{"compound": "Pt2Fe3", "space_group": "Immm", "method": "MACE-MPA-0 (machine-learned potential)", "V/N [Å^3/atom]": 13.7}
{"compound": "SiS2", "space_group": "P42/mnm", "method": "DFT-LDA", "V/N [Å^3/atom]": 17.0, "measured": "SiS2 (I-42d): volume = 21.34 Å³/atom (diffraction)"}